Crystal	Symmetry	Case	Method	Result	observed
cubic HfU₃N₄	Pm3̄m, no. 221	-	HISS	net magnetic moment μ 0.85 Bohr magnetons per atom	-
orthorhombic Ag₃PS₄	Pmn2₁, no. 31	Ga_Ag (site 1 of 2), 1-in-12 replacement	HSE	calculated largest energy gap near the Fermi level 2.597 eV; calculated energy separation between the highest filled and lowest empty states 2.597 eV	undoped Ag3PS4 (Pmn21): optical gap = 2.43 eV (at room temperature, by diffuse reflectance)
tetragonal NbWGeSi₃	P4mm, no. 99	neutral V_W, 24-atom cell, chemical potentials of the pure elements	GGA-PBEsol	E_form 3.68 eV	-
GaAlSe3	Cmc21	sheet, 2 layers	LDA	electron affinity χ 4.36 eV	-